GGA-PBE gives GaAl2N3 in P63mc a theoretical bandgap of 3.05 eV. Experimentally, GaAl2N3 (alloy, P63mc) has a band gap of 4.87 eV (film, optical transmittance and reflectance). GFN1-xTB (tight binding) gives CoNiSi4 in #123 ((001) biaxial strain, ε = -1%) a ΔE vs. the undeformed cell of 1.067 meV atom⁻¹ and a half-trace of the in-plane stress tensor (compression negative) of -1.118 GPa. r²SCAN predicts that Rb2AgSbCl6 in Fm-3m (+2.4% biaxial strain in the (111) plane, other dimensions held) has an electron effective mass m* of 0.36 mₑ. GGA-PBEsol gives Ba2PbSnO6 in P4/mmm (remark: doubtful) a N(E) within ~0.2 eV of EF of 0.054 states/eV per atom. GGA-PBE predicts that BaSrPbSnO6 in #156 has an electron effective mass m* of 0.46 mₑ. revPBE predicts that VCo2NiSi2 in #11 (uniaxial [001] strain of -0.5%) has a N(E) within ~0.4 eV of EF of 0.867 states/eV per atom. GGA-PBEsol gives PbHgSSe in #123 (fixed PbCdSSe cell) a N(E) within ~0.2 eV of EF of 0.252 states/eV per atom and an average band velocity magnitude at EF of 6.709 10⁵ m/s. LDA predicts that SnSi3O8 in R3m (at 7.5 GPa) has a volumetric change of -5.253 %. GGA-PBEsol gives ordered In0.5Ga0.25Al0.25N in #8 (uniaxial [100] strain of -0.75%) an a-axis lattice constant of 11.05 Å, a b-axis length of 3.325 Å, a unit cell dimension c of 5.768 Å, a D_calc of 6.079 g/cm³, a mean nearest-neighbour distance of 1.960 Å and a minimum distance from Al to its nearest neighbors of 1.858 Å. SevenNet-l3i5 (machine-learned potential) gives PtCoGeSi in #26 (uniaxial [100] strain of -3%) a cell volume per atom of 14.3 Å³ per atom. r²SCAN gives MgZn3O4 in Pmm2 (-1.6% uniaxial strain along [100]) a cell volume per atom of 11.8 Å³ per atom. PET-OMAD-S (machine-learned potential) predicts that CdZn2O3 in #186 (uniaxial [0001] strain of +0.8%) has a cell volume per atom of 13.1 Å³ per atom. LDA predicts that GaAl2Sb3 in #156 has a theoretical smallest direct gap of 0.517 eV. PBE0@PBE gives ordered Rb0.5Na0.5MgF3 in #123 a theoretical bandgap of 9.66 eV. HSE06@PBE predicts that ordered InTe0.5Se0.25S0.25 in #156 ((0001) biaxial strain, ε = -0.75%) has a theoretical smallest direct gap of 0.878 eV. GGA-PBEsol predicts that cubic perovskite SrTiO3 ((111) biaxial strain, ε = -4.5%) has an electron effective mass m* of 0.49 mₑ. Experiment gives SrTiO3 (Pm-3m) an electron mass of 1.5 mₑ (a cyclotron mass, at a low temperature, by quantum oscillations, on electron-doped single crystals). GGA-PBE predicts that Ga3PAs2 in Cm (Cm order with 44% unlike pairs) has a theoretical bandgap of 0.90 eV. GGA-PBEsol predicts that PbSi3C4 in #25 has an electron effective mass m* of 0.30 mₑ. AM05 gives Na2LiFeF6 in #164 (remark: doubtful) an electron effective mass m* of 6.83 mₑ. B3LYP+D3(BJ)-ATM gives LuYIn2O6 in #44 a theoretical bandgap of 3.93 eV. LDA predicts that PbSiGe2 in P-4m2 has a N(E) within ~0.2 eV of EF of 0.103 states/eV per atom. MACE-MPA-0 (machine-learned potential) gives Pb2TaTiO6 in Fm-3m a polycrystalline longitudinal elastic wave velocity vl of 5.129 km s⁻¹, a polycrystalline transverse sound velocity of 2.642 km s⁻¹ and a θD from elastic constants of 372.1 K. GGA-PBEsol predicts that NaCrO2 in C2/m (-1.5% biaxial strain in the (001) plane) has an orientationally averaged effective hole mass (harmonic average) of 2.261 mₑ, a maximum atom-resolved spin moment of 2.651 Bohr magnetons, a ΔE vs. the undeformed cell of 4.538 meV atom⁻¹ and a half-trace of the in-plane stress tensor (compression negative) of -4.646 GPa. PET-OMat-S (machine-learned potential) predicts that ordered In0.5Ga0.5As in #156 ((10-10) biaxial strain, ε = -1%) has a ΔE vs. the undeformed cell of 1.655 meV atom⁻¹ and a half-trace of the in-plane stress tensor (compression negative) of -1.038 GPa. HSE predicts that O3-type NaCrS2 in #166 has a theoretical bandgap of 2.47 eV. GGA-PBEsol gives cubic PbHfO3 in Pm-3m a cell volume per atom of 13.9 Å³ per atom. When PbHfO3 (Pbam) is measured, the volume is 14.10 Å³/atom (100 K, diffraction). GGA-PBE predicts that a 2D slab of SnHgSeTe (remark: doubtful) has an E_vac − E_VBM of 4.59 eV. SevenNet-l3i5 (machine-learned potential) gives CsLiCrO4 in #216 a bulk modulus B0 of 26 GPa. LDA gives ordered Ba0.5Sr0.5Hf0.5Zr0.5O3 in #47 (uniaxial [001] strain of +1%) an electron effective mass m* of 0.47 mₑ. GGA-PBE predicts that Ta2VSi6 in #21 (+3% biaxial (001) strain at constant perpendicular cell length) has a mean nearest-neighbour distance of 2.561 Å, a minimum distance from Si to its nearest neighbors of 2.539 Å and a maximum distance from Si to its first-shell neighbors of 2.952 Å. r²SCAN gives Al2NP in #156 a cell volume per atom of 14.9 Å³ per atom. GFN1-xTB (tight binding) gives PtS in #131 (+1.5% biaxial (100) strain at constant perpendicular cell length) a ΔE vs. the undeformed cell of 8.479 meV atom⁻¹ and a half-trace of the in-plane stress tensor (compression negative) of 4.660 GPa.